With r2SCAN, we obtain for GaAl2P3 (Imm2) (+2% [100] uniaxial strain) a volume of 21 Å³/atom.
Calculations on Ta2V3 (Fmmm) with r2SCAN-L yield a volume of 15 Å³/atom.
With PET-OMAD-S (machine-learned potential), we obtain for ordered Sc0.5Al0.5N (P2/m) a volume of 10 Å³/atom.
Calculations on Zr4CuGaC2 (P-6m2) with r2SCAN yield a volume of 16 Å³/atom.
Calculations on ZrTiNi2Ge4 (P4mm) (P = 15 GPa) with r2SCAN yield a volume of 14 Å³/atom.
With r2SCAN, we obtain for CsRbAuF6 (Cm) (biaxially strained by +2% in the (010) plane) a volume of 19 Å³/atom.
Calculations on In2Ga2N3As (Pmm2) with PBEsol yield a volume of 16 Å³/atom.
Calculations on C6Br4O6Ru2 (C2/m) (at 0.5 GPa) with r2SCAN+D3(BJ) yield a volume of 19 Å³/atom.
With SevenNet-l3i5 (machine-learned potential), we obtain for MgGe2Zn2O5 (R3m) a volume of 14 Å³/atom.
Calculations on Rb3AgF4 (Immm) with PBEsol yield a volume of 20 Å³/atom.
Experiment gives MnAlGe (P4/nmm) a volume of 15.15 Å³/atom (diffraction). With HSE06, we obtain for Cu2Sb-type manganese aluminum germanide (P4/nmm) (remark: doubtful) a volume of 17 Å³/atom.
Calculations on MgIn2SnO6 (R3) (-0.5% [1-100] uniaxial strain) with r2SCAN yield a volume of 12 Å³/atom.
In experiments on FeGa2S4 (P-3m1), the volume is 19.91 Å³/atom (diffraction). With MACE-MPA-0 (machine-learned potential), we obtain for FeGa2S4 (P-42m) (remark: not the ground state) a volume of 21 Å³/atom.
Calculations on Rb2Li2SeTe (P4mm) with HSE06 yield a volume of 30 Å³/atom.
With r2SCAN, we obtain for Ta3Cu2 (I4/mmm) a volume of 16 Å³/atom.
With PET-OMat-S (machine-learned potential), we obtain for BaFeRhP2 (I-4m2) (-0.5% uniaxial strain along [001]) a volume of 19 Å³/atom.
With LDA, we obtain for Y4N2Br3Cl3 (Cm) a volume of 22 Å³/atom.
Calculations on CaAgSI (R-3m) with HSE06+D3 yield a volume of 28 Å³/atom.
Calculations on NiCo3 (Pmmm) with EAM (force field) yield a volume of 11 Å³/atom.
In experiments on MgAl2S4 (Pnma), the volume is 19.10 Å³/atom (diffraction). With r2SCAN+D3(BJ), we obtain for magnesium thioaluminate (R-3m) a volume of 20 Å³/atom.
As measured, Zr2Ni (I4/mcm) has a volume of 18.47 Å³/atom (diffraction). Calculations on C16 Zr2Ni with r2SCAN yield a volume of 18 Å³/atom.
With r2SCAN, we obtain for Ba2SnPbO6 (C2/m) (-1% uniaxial strain along [100]) a volume of 15 Å³/atom.
With r2SCAN, we obtain for PdAuIn4 (P4/mmm) a volume of 23 Å³/atom.
With TM, we obtain for MgTiAuPd (F-43m) a volume of 16 Å³/atom.